Simulation summary

With r2SCAN+rVV10, we obtain for triclinic Mo₂TlCl₇ [P1̄, no. 2] a volume of 23.5 Å^3/atom. Calculations on monoclinic Mg₂Tm₃Li₅N₆ [C2/m, no. 12] with r2SCAN yield a volume of 10.9 Å^3/atom. With r2SCAN, we obtain for cubic Ba₄S₃ [Pm3̄m, no. 221] a volume of 37.5 Å^3/atom. With r2SCAN, we obtain for tetragonal TlCsF₄ [I4/mcm, no. 140] a volume of 19.9 Å^3/atom. With r2SCAN, we obtain for CsCoO2 [C2/c] a volume of 19.1 Å^3/atom. With PBE, we obtain for CrBO3 [C2/c] a volume of 8.8 Å^3/atom. As measured, CrBO3 (R-3c) has a volume of 8.59 Å³/atom (diffraction). Calculations on monoclinic SbBO₃ [C2, no. 5] with PBE yield a volume of 19.1 Å^3/atom. With r2SCAN, we obtain for La5Fe2B6 [R-3m] a volume of 17.4 Å^3/atom. Calculations on AlMo4S8 [F-43m] with r2SCAN yield a volume of 18.0 Å^3/atom. Experimentally, it has a volume of 17.65 Å³/atom (diffraction). With r2SCAN, we obtain for K2CoMn2S4 [C222] a volume of 22.8 Å^3/atom. With r2SCAN+rVV10, we obtain for rhombohedral Na₂K₃Se₄I [R3m, no. 160] a volume of 32.4 Å^3/atom. With r2SCAN+U+rVV10, we obtain for triclinic MoNbCl₆ [P1, no. 1] a volume of 23.5 Å^3/atom. With r2SCAN, we obtain for triclinic BPO₄ [P1, no. 1] a volume of 10.4 Å^3/atom. Experimentally, BPO4 (P3121) has a volume of 9.48 Å³/atom (diffraction). Calculations on Hg2TeSe [P3221] with r2SCAN+rVV10 yield a volume of 28.6 Å^3/atom. Calculations on tetragonal Ni₂TaLiSb₂ [I4̄2d, no. 122] with r2SCAN yield a volume of 17.3 Å^3/atom. With r2SCAN+U, we obtain for Sr2FeSbO6 [Cmmm] a volume of 12.6 Å^3/atom.